Calculated properties

According to SevenNet-0 (machine-learned potential), TaAl8 [I4/mmm] has a volume per atom of 16 Å³ per atom. According to HSE06, Ir4Pt6Ni2CuAu3 [P1] (external pressure of 1.5 GPa) has a volume per atom of 14 Å³ per atom. At the r²SCAN level, MnGaAl [P42/mmc] shows a volume per atom of 16 Å³ per atom. According to PET-OMat-S (machine-learned potential), Al2S2Se [I41md] has a volume per atom of 25 Å³ per atom. According to EAM (force field), FePtPdNi [Pmm2] (-3.6% biaxial strain in the (100) plane) has a volume per atom of 13 Å³ per atom. At the PET-MAD-S 1.6 (machine-learned potential) level, Mg7Sn [Fm-3m] shows a volume per atom of 23 Å³ per atom. According to MACE-MPA-0 (machine-learned potential), Sr2PbS3 [Immm] has a volume per atom of 28 Å³ per atom. According to MACE-MPA-0 (machine-learned potential), Pd2AuIn [P4/mmm] has a volume per atom of 17 Å³ per atom. At the r²SCAN level, BaYNaSe3 [Cmcm] shows a volume per atom of 28 Å³ per atom. At the SevenNet-0 (machine-learned potential) level, CeAu2In [Fm-3m] shows a volume per atom of 23 Å³ per atom. In the lab, it shows a volume of 22.28 Å³/atom (diffraction). At the MACE-MPA-0 (machine-learned potential) level, Zr3TiS [Pm-3m] shows a volume per atom of 23 Å³ per atom. At the MACE-MPA-0 (machine-learned potential) level, Mn2Fe3Ni2 [I4mm] (under biaxial strain of -2% in the (110) plane) shows a volume per atom of 11 Å³ per atom. According to r²SCAN, NaLiPb2S3 [Cm] has a volume per atom of 26 Å³ per atom. At the PET-OMat-S (machine-learned potential) level, Fe5Ge [P-3m1] shows a volume per atom of 12 Å³ per atom. At the r²SCAN level, NaLiMgZrSe4 [P2/m] (-0.5% uniaxial strain along [100]) shows a volume per atom of 22 Å³ per atom. According to AM05, PbSnS3 [P4/mbm] has a volume per atom of 24 Å³ per atom. According to HISS, Zn3Sn2Se2Te3 [C2/m] (remark: doubtful: it relaxed to a cell whose proportions differ from the given one's by over 8%) has a volume per atom of 26 Å³ per atom. At the r²SCAN level, ordered Ta1.5Nb0.5WCu [Pmm2] shows a volume per atom of 16 Å³ per atom. According to PBEsol, Pb2HfS4 [Pbam] has a volume per atom of 24 Å³ per atom. At the SevenNet-0 (machine-learned potential) level, CaV2O6 [C2/m] (-1.2% biaxial strain in the (001) plane) (remark: doubtful: it relaxed to a cell whose proportions differ from the given one's by over 8%) shows a volume per atom of 16 Å³ per atom. According to LAK, Pb4Ge3Sn [Amm2] (at 1 GPa) has a volume per atom of 35 Å³ per atom. At the PBEsol level, TiNi4Al5 [P4/mmm] (under biaxial strain of -1% in the (001) plane) shows a volume per atom of 12 Å³ per atom. At the PBEsol level, TaAg8 [I4/mmm] (external pressure of 6 GPa) shows a volume per atom of 16 Å³ per atom. According to PBEsol, NdNi4Si [Cmmm] has a volume per atom of 13 Å³ per atom. At the PBEsol level, TaWMo2Co12 [P-6m2] (under biaxial strain of +1% in the (0001) plane) shows a volume per atom of 11 Å³ per atom. According to BEEF-vdW, In6AlSb7 [R3m] ([1-100] axis strained uniaxially by +0.75%) has a volume per atom of 37 Å³ per atom. According to r²SCAN, ordered SnS0.25Se0.5Te0.25 [P4/mmm] has a volume per atom of 28 Å³ per atom. According to vdW-DF-cx, LaTaSbO6 [P312] has a volume per atom of 15 Å³ per atom. At the PBEsol level, Nb4Ge3 [I4/mmm] shows a volume per atom of 16 Å³ per atom. According to r²SCAN, Fe6GaMg [P4/mmm] has a volume per atom of 13 Å³ per atom. According to EAM (force field), ZrCo5 [F-43m] ([111] axis strained uniaxially by -1.2%) has a volume per atom of 13 Å³ per atom. According to HSE06, NiPtBi3 [P21/m] (external pressure of 4 GPa) has a volume per atom of 22 Å³ per atom.